Formula	Symmetry	System	Functional	Remark	Result	measured
Ce3NaRb2S6	C2/m, No. 12	-	PBEsol+SOC	-	largest spin moment on one atom 0.867 μB; largest orbital moment on one atom, in size 0.694 μB; energy of mixing from RbCeS2 and NaCeS2 in the R-3m structure 24.62 meV/atom	-
Al6P5As	Pmm2, No. 25	-	r2SCAN	-	hole mass (harmonic mean over directions) 0.437 m_e	-
Sb2Ga2S5Se	C2, No. 5	-	SevenNet-l3i5 (machine-learned potential)	-	volume 26.9 Å³/atom	-
spinel CdIn2O4	Fd-3m	+1% biaxial strain in the (110) plane	r2SCAN	-	lowest optical phonon at the zone centre (negative if imaginary) 84.37 cm⁻¹; mean electronic relative permittivity 4.411; long-wavelength refractive index (mean over directions) 2.100	-
Pt2ZnSi2	C2/m, No. 12	using the MgPt2Si2 cell parameters	AM05	-	density of states within about 0.2 eV of the Fermi level 0.348 states/eV per atom	-
Al2Ta2Ti	P4/mbm, No. 127	-	MACE-MPA-0 (machine-learned potential)	-	formation energy -0.17 eV/atom	-
TaTe	P-6m2, No. 187	-	OFR2	-	volume 21.1 Å³/atom	-
MgGeP2O8	C2/m	+2% uniaxial strain along [001], other dimensions held	r²SCAN+D3(BJ)	-	energy relative to the unstrained cell 1.732 meV/atom; uniaxial stress, positive in tension 2.628 GPa	-
Ag2LaSrP2	P-3m1, No. 164	-	PBEsol	-	lowest optical phonon at the zone centre (negative if imaginary) 88.06 cm⁻¹; resistivity from phonons at 300 K (in the basal plane) 44.95 μΩ cm; resistivity from phonons at 300 K (along c) 141.8 μΩ cm; electron-phonon coupling constant λ 0.295; electrons' mean free path at 300 K 5.582 nm	-
Cu3Al3Se4S2	Cm	-	HSE06	-	volume 21.0 Å³/atom	-
Au3Cu	Pm-3m	-4.5% uniaxial strain along [111], other dimensions held	r2SCAN	without LO-TO splitting	highest zone-center phonon frequency 185 cm-1	-
Hf4Mo	I4/m	-	r2SCAN	-	lowest optical phonon at the zone centre (negative if imaginary) 43.40 cm⁻¹	-
CoFeTiSi	F-43m, No. 216	under biaxial strain of +1.5% in the (001) plane, other dimensions fixed	r2SCAN	-	mean distance to the nearest neighbour 2.484 Å; shortest distance from Ti to its first shell of neighbours 2.484 Å; longest distance from Ti to its first shell of neighbours 2.484 Å	-
InZnMg2	Cmmm, No. 65	-	PET-OMat-S (machine-learned potential)	without LO-TO splitting	highest zone-center phonon frequency 258 cm-1	-
PdWNbZr	Immm, No. 71	uniaxial strain ε = +1% along [010]	r2SCAN	-	lowest optical phonon at the zone centre (negative if imaginary) 52.89 cm⁻¹	-
AlInSc2N4	P3m1, No. 156	-	PBEsol	-	hole mass (harmonic mean over directions) 0.614 m_e; shear modulus (Hill average) 49.81 GPa; Young's modulus (Hill average) 134.4 GPa; elastic constant C11 239.7 GPa; elastic constant C12 128.7 GPa	-
L10 IrNb	-	uniaxial strain ε = -1% along [100]	PET-OMAD-S (machine-learned potential)	-	lowest optical phonon at the zone centre (negative if imaginary) 148.8 cm⁻¹	-
Pt3NiLa4Si4	C2, No. 5	under 0.5 GPa pressure	r2SCAN	-	lowest optical phonon at the zone centre (negative if imaginary) 65.66 cm⁻¹	-
WVS2Te2	P3m1, No. 156	using the NbWS2Te2 cell parameters	vdW-DF-cx+SOC	-	density of states within about 0.2 eV of the Fermi level 0.372 states/eV per atom; largest spin moment on one atom 0.683 μB; largest orbital moment on one atom, in size 0.019 μB	-
SnHfO4	P2_1/m, No. 11	-	PBEsol	-	elastic Debye temperature 409.4 K	-
GaAlPSb	R3m	-	r2SCAN	without LO-TO splitting	highest zone-center phonon frequency 378 cm-1	-
AlGa5P6	Pmm2, No. 25	-	r2SCAN	without LO-TO splitting	highest zone-center phonon frequency 447 cm-1	-
Nb2PtS4Se2	P3m1	-	HSE06+D3(BJ)	-	volume 18.7 Å³/atom	-
PbIrZrLi	F-43m, No. 216	-	r2SCAN	-	volume 17.5 Å³/atom	-
PdSrP	I4_1md, No. 109	uniaxial strain ε = -1% along [100]	HSE06	-	density of states within about 0.2 eV of the Fermi level 0.342 states/eV per atom; energy relative to the unstrained cell 0.673 meV/atom; uniaxial stress, positive in tension -0.952 GPa	-
ZrSiC2	Pmn2_1, No. 31	-	HSE06	-	theoretical band gap 0.00 eV	-
LaRa2SbO6	R-3, No. 148	uniaxial strain ε = +1.5% along [11-20]	PBEsol	-	lattice constant c 14.95 Å; density 8.142 g/cm³; mean distance to the nearest neighbour 2.228 Å; shortest distance from Ra to its first shell of neighbours 2.933 Å; longest distance from Ra to its first shell of neighbours 3.279 Å; mean transverse strain -0.467 %	-
ordered Ta0.25Nb0.75N	Cm, No. 8	-	optB88-vdW	-	mean electron effective mass 0.48 m_e	-
6H-ZnS	P63mc	at 4.5 GPa	AM05	-	volume 18.4 Å³/atom	ZnS (10-layer polytype, P63mc) at ambient pressure: volume = 19.76 Å³/atom (diffraction)
GaCl2I	C2/m, No. 12	under 1.5 GPa pressure	optPBE-vdW	-	volume 31.0 Å³/atom	-
AlB2-type ScB2	-	-	r2SCAN	without LO-TO splitting	highest zone-center phonon frequency 761 cm-1	-
FeMn2CrTa2	C2/m, No. 12	-	r2SCAN	doubtful	net magnetic moment 0.79 μB/atom	-